MgCd4Zn3S8 (space group P3m1) (-0.8% uniaxial strain along [0001]) was studied in r²SCAN, where its lattice parameter along the a axis equals 4.006 Å, its c-axis length equals 26.18 Å, its calculated density equals 4.227 g/cm^3, its mean NN distance equals 2.415 Å, its shortest Mg–neighbor distance in the first coordination shell equals 2.435 Å and its longest center-to-vertex distance in the Mg coordination polyhedron equals 2.437 Å. Within HSE06, Ag2CdSiS2Se2 (space group C2) (under uniaxial strain of +1.6% in the [010] direction) is found to have a lattice parameter along the a axis of 13.04 Å, a b of 5.782 Å, a c-axis length of 5.653 Å, a calculated density of 4.973 g/cm^3, a mean NN distance of 2.335 Å and a shortest Cd–neighbor distance in the first coordination shell of 2.600 Å. Within r²SCAN, MgHfRh4Zn2 (space group P4/mmm) is found to have a lattice parameter along the a axis of 4.379 Å, a c-axis length of 6.060 Å, a calculated density of 10.65 g/cm^3 and a mean NN distance of 2.642 Å. Within r²SCAN, Sr2IrPt3In4 (space group P-4m2) (under an applied pressure of 1.5 GPa) (remark: doubtful: the k-mesh, or the interpolation on it, may be too coarse) is found to have a lattice parameter along the a axis of 4.506 Å, a c-axis length of 11.13 Å, a shortest Sr–neighbor distance in the first coordination shell of 3.418 Å and a longest center-to-vertex distance in the Sr coordination polyhedron of 3.688 Å. ordered Mg0.2Cd0.4Zn0.4O (space group P1) was studied in r²SCAN, where its lattice parameter along the a axis equals 3.346 Å, its b equals 4.657 Å, its c-axis length equals 9.097 Å, its calculated density equals 5.676 g/cm^3, its mean NN distance equals 2.012 Å and its shortest Zn–neighbor distance in the first coordination shell equals 1.956 Å. Mn3FePt4 (space group P4/mmm) was studied in r²SCAN (remark: not the ground state), where its lattice parameter along the a axis equals 2.880 Å, its c-axis length equals 14.21 Å, its calculated density equals 14.11 g/cm^3 and its mean NN distance equals 2.693 Å. RbKMgSnTe4 (space group I222) was studied in HSE06, where its lattice parameter along the a axis equals 7.356 Å, its b equals 8.859 Å, its c-axis length equals 8.893 Å, its calculated density equals 4.458 g/cm^3 and its mean NN distance equals 3.003 Å. La4CoAg2 (space group C2/m) (under an applied pressure of 2 GPa) was studied in PBEsol, where its lattice parameter along the a axis equals 12.02 Å, its b equals 5.034 Å, its c-axis length equals 6.157 Å, its calculated density equals 7.824 g/cm^3, its mean NN distance equals 2.710 Å and its shortest Co–neighbor distance in the first coordination shell equals 2.529 Å. Pd6NiBi (space group P4/mmm) (under uniaxial strain of +1% in the [001] direction) was studied in PBEsol, where its lattice parameter along the a axis equals 3.958 Å, its c-axis length equals 7.778 Å, its calculated density equals 12.35 g/cm^3, its mean NN distance equals 2.708 Å, its shortest Pd–neighbor distance in the first coordination shell equals 2.678 Å and its longest center-to-vertex distance in the Pd coordination polyhedron equals 2.875 Å. Within r²SCAN, ordered InP0.5Sb0.5 (space group P-4m2) (under an applied pressure of 1.5 GPa) is found to have a lattice parameter along the a axis of 5.449 Å, a c-axis length of 3.197 Å, a calculated density of 6.688 g/cm^3, a mean NN distance of 2.809 Å, a shortest In–neighbor distance in the first coordination shell of 2.753 Å and a longest center-to-vertex distance in the In coordination polyhedron of 3.377 Å. Within r²SCAN, La2IrO5 (space group I4/m) (under an applied pressure of 5 GPa) is found to have a lattice parameter along the a axis of 9.039 Å, a c-axis length of 5.596 Å, a calculated density of 7.989 g/cm^3, a mean NN distance of 2.088 Å, a shortest Ir–neighbor distance in the first coordination shell of 1.923 Å and a longest center-to-vertex distance in the Ir coordination polyhedron of 1.923 Å. Within rVV10, C17H10FN3O2 (space group P-1) (under an applied pressure of 4.5 GPa) is found to have a lattice parameter along the a axis of 5.315 Å, a b of 6.752 Å, a c-axis length of 15.24 Å, a calculated density of 1.888 g/cm^3, a mean NN distance of 1.187 Å and a shortest F–neighbor distance in the first coordination shell of 1.376 Å. Experiment gives C17H10FN3O2 (P-1) a = 5.803, b = 7.565, c = 15.752 Å (single crystal, 293 K, single-crystal X-ray diffraction, on the paper's own axes). Within rev-vdW-DF2, Mo3Se5Te (space group Cm) is found to have a lattice parameter along the a axis of 13.39 Å, a b of 3.346 Å, a c-axis length of 10.19 Å, a calculated density of 6.989 g/cm^3, a mean NN distance of 2.559 Å and a cell angle beta (conventional cell) of 122.5 degrees. Within r²SCAN+D3(BJ), C13H16Ru (space group P-1) is found to have a lattice parameter along the a axis of 7.598 Å, a b of 8.209 Å, a c-axis length of 8.438 Å, a calculated density of 1.824 g/cm^3, a mean NN distance of 1.132 Å and a shortest Ru–neighbor distance in the first coordination shell of 2.126 Å. Experimentally, it has a = 7.669, b = 8.274, c = 8.549 Å (single crystal, 100 K, single-crystal X-ray diffraction, on the paper's own axes). CoPt2 (space group I41/amd) (no spin) was studied in r²SCAN, where its lattice parameter along the a axis equals 3.791 Å, its c-axis length equals 22.88 Å, its calculated density equals 18.14 g/cm^3 and its mean NN distance equals 2.627 Å. Within PBEsol, Fe2CoAlC (space group P4/mmm) is found to have a lattice parameter along the a axis of 3.699 Å, a c-axis length of 3.696 Å, a calculated density of 6.881 g/cm^3, a mean NN distance of 2.002 Å, a shortest Al–neighbor distance in the first coordination shell of 2.615 Å and a longest center-to-vertex distance in the Al coordination polyhedron of 2.616 Å. YZnPb (space group P6_3/mmc) (biaxially strained by -0.75% in the (11-20) plane) was studied in r²SCAN, where its lattice parameter along the a axis equals 4.508 Å, its c-axis length equals 16.17 Å, its calculated density equals 8.388 g/cm^3, its mean NN distance equals 2.837 Å, its shortest Zn–neighbor distance in the first coordination shell equals 2.717 Å and its longest center-to-vertex distance in the Zn coordination polyhedron equals 2.947 Å. Within r²SCAN+rVV10, TiPtS4 (space group P-3m1) is found to have a lattice parameter along the a axis of 3.485 Å, a c-axis length of 11.02 Å, a calculated density of 5.316 g/cm^3 and a mean NN distance of 2.408 Å. chalcopyrite CuGaSe2 (space group I-42d) (biaxially strained by +0.8% in the (110) plane) was studied in HSE06, where its lattice parameter along the a axis equals 5.656 Å, its c-axis length equals 11.20 Å, its calculated density equals 5.399 g/cm^3, its mean NN distance equals 2.435 Å, its shortest Ga–neighbor distance in the first coordination shell equals 2.432 Å and its longest center-to-vertex distance in the Ga coordination polyhedron equals 2.438 Å. Measurements on unstrained CuGaSe2 (chalcopyrite, I-42d) find a = 5.618, c = 11.01 Å (298 K) and a density of 5.56 g/cm³. BaSrAg2Au2Sn2Se8 (space group P2) (+2% biaxial strain in the (001) plane) was studied in HSE06, where its lattice parameter along the a axis equals 7.155 Å, its b equals 8.419 Å, its c-axis length equals 7.776 Å, its calculated density equals 6.057 g/cm^3, its mean NN distance equals 2.611 Å and its shortest Se–neighbor distance in the first coordination shell equals 2.456 Å. Na2Sc2SbCl5 (space group I4/mmm) (at 1 GPa) was studied in r²SCAN+D3(BJ), where its lattice parameter along the a axis equals 5.481 Å, its c-axis length equals 16.29 Å, its calculated density equals 2.951 g/cm^3, its mean NN distance equals 2.608 Å and its average of the 6 shortest interatomic distances from the Sc site equals 2.654 Å. Within r²SCAN, Ti4BC (space group Imma) (under an applied pressure of 8 GPa) is found to have a lattice parameter along the a axis of 6.029 Å, a b of 6.114 Å, a c-axis length of 8.612 Å, a calculated density of 4.484 g/cm^3, a mean NN distance of 2.104 Å and a shortest Ti–neighbor distance in the first coordination shell of 2.096 Å. ordered Ba0.5Sr0.5Si2 (space group P2/m) was studied in r²SCAN, where its lattice parameter along the a axis equals 5.278 Å, its b equals 4.021 Å, its c-axis length equals 6.949 Å, its calculated density equals 3.798 g/cm^3, its mean NN distance equals 2.687 Å and its cell angle beta (conventional cell) equals 90.29 degrees. Within r²SCAN, LaMn2SiN (space group Cmcm) (+0.75% uniaxial strain along [100]) is found to have a lattice parameter along the a axis of 3.903 Å, a b of 11.38 Å, a c-axis length of 7.250 Å, a calculated density of 5.998 g/cm^3, a mean NN distance of 2.198 Å and a shortest N–neighbor distance in the first coordination shell of 1.923 Å.